Computed values

Compound & Symmetry & Case & Theory & Computed smallest direct gap [eV] & lab value \\
\hline
monoclinic ordered Ga0.5Al0.5P0.75As0.25 & Pm, No. 6 & (100) biaxial strain, ε = +3.6% & GW (G0W0@PBE) & 1.601 & - \\
rhombohedral HfS8Sn3 & R-3m, No. 166 & - & HSEsol & 1.573 & - \\
orthorhombic InS2ScTe & Imm2, No. 44 & - & GGA-PBEsol & 1.673 & - \\
rhombohedral AlO3Y & R-3c, No. 167 & shear strain of +2.25% between the [0001] and [1-100] directions & HSE06@PBE & 6.922 & - \\
orthorhombic Ba2Cl2O & Cmmm, No. 65 & - & DFT-LDA & 3.167 & - \\
trigonal NaPSeTe & P3m1, No. 156 & keeping the NaAsSeTe lattice & HSE06@PBE & 0.391 & - \\
Al7P2As5 & R3m & - & HSE & 2.959 & - \\
Cs2ClBr & P4mm & -1% biaxial strain in the (001) plane & GGA-PBE & 4.462 & - \\
cubic In2MgSe4 & Fd-3m, No. 227 & - & PBE0@PBE & 2.423 & - \\
Ga4TeSeS2 & P3m1 & +1.6% biaxial strain in the (0001) plane & HSE06@PBE & 1.043 & - \\
Ti2N2ClBr & Pmm2 & - & GW (G0W0@PBEsol) & 1.599 & - \\
ordered MoS1.5Te0.25Se0.25 & - & two-dimensional (2D) nanosheet & GLLB-SC & 2.285 & - \\
monoclinic MoO5Zr & Pm, No. 6 & (010) biaxial strain, ε = -1% & PBE0@PBE & 3.208 & - \\
orthorhombic Al3La2LuO9 & Cmmm, No. 65 & pressurized to 7.5 GPa & PBE+D3 & 3.647 & - \\
perovskite KO3Ta & - & uniaxial [110] strain of +3% & GLLB-SC & 4.734 & unstrained KO3Ta (Pm-3m): smallest direct gap 4.35 eV (single crystal, spectroscopic ellipsometry) \\
B3 AlP & - & -4.5% [110] uniaxial strain, lateral dimensions fixed & HSEsol & 4.061 & unstrained AlP (cubic, F-43m): smallest direct gap 3.6 eV (4.2 K, at Γ point) \\
orthorhombic AlGa2In3N6 & Amm2, No. 38 & - & WC & 1.078 & - \\
rhombohedral ordered In0.5Al1.5O3 & R3, No. 146 & (10-10) biaxial strain, ε = +1.5% & GGA-PBE & 3.418 & - \\
MoSe2 & - & sheet, +2.4% uniaxial strain in its plane, at right angles to a shortest lattice vector, other dimensions held & DFT-LDA & 1.513 & - \\
hexagonal CsMgCl3 & P63/mmc & -0.75% uniaxial strain along [0001] & HSE03 & 6.230 & unstrained CsMgCl3 (P63/mmc): band gap 8.5 eV \\
tetragonal HgPbS2 & P-4m2, No. 115 & - & r²SCAN & 1.241 & - \\
SnPtS3Se & P3m1 & -0.8% biaxial strain in the (0001) plane & optB88-vdW & 1.271 & - \\
tetragonal ordered CdSe0.5Te0.5 & P-4m2, No. 115 & - & BLYP & 0.248 & - \\
monoclinic ClH2Li2Sb & Pm, No. 6 & pressurized to 2.5 GPa & HSE & 1.312 & - \\